Computed values

PET-MAD-S 1.6 (machine-learned potential) gives TaW2Mo3C6 (space group P3m1) ((0001)-plane biaxial strain: +1.5%, cell clamped out of plane) a strain energy per atom of 10.79 meV/atom and an average in-plane stress (tensile positive) of 10.69 GPa.

PW91 gives IrCoNiSi6 (space group I4mm) a D(E) averaged from about 0.2 eV below to about 0.2 eV above E_F of 0.276 states/eV per atom.

DFT-PBEsol predicts that Rb4HCl3 (space group P4/mmm) ((100) biaxial strain, ε = -1%) has a cell volume per atom of 33 Å3/atom.

MACE-MPA-0 (machine-learned potential) gives Sc2H3P3O9 (space group P63/m) a cell volume per atom of 14 Å3/atom. Measurements on it find a volume of 13.52 Å³/atom (293 K, diffraction).

SevenNet-0 (machine-learned potential) gives Sr2ZrPbO6 (space group I4/m) (remark: without LO-TO splitting) a top zone-centre optical mode of 706 cm-1.

DFT-PBEsol predicts that an isolated sheet of InSbSeTe2 has a calculated direct band gap of 0.615 eV.

DFT-PBE predicts that trirutile zinc tantalate (-1.6% [110] uniaxial strain) has a cell volume per atom of 12 Å3/atom. When unstrained ZnTa2O6 (Pbcn) is measured, the volume is 11.32 Å³/atom (diffraction).

DFT-PBEsol predicts that CoCu3Al3 (space group Imm2) ((100) biaxial strain, ε = +0.75%) has a distance from Co to its farthest first-shell neighbor of 2.757 angstrom.

DFT (r2SCAN) gives Li2MnP2O8 (space group C2/c) a net magnetic moment μ of 0.2 Bohr magnetons per atom.

PET-OMAD-S (machine-learned potential) gives La3Sn (space group Pm-3m) (remark: without LO-TO splitting) a top zone-centre optical mode of 108 cm-1.

DFT-PBE gives Au7Pd3Sn2Bi3 (space group P3m1) (lattice fixed to that of Au7In3Sn2Bi3) a D(E) averaged from about 0.4 eV below to about 0.4 eV above E_F of 0.414 states/eV per atom.

HSE06@PBE gives BiNbBr8 (space group C2/m) (+0.75% biaxial strain in the (001) plane) a calculated direct band gap of 1.417 eV.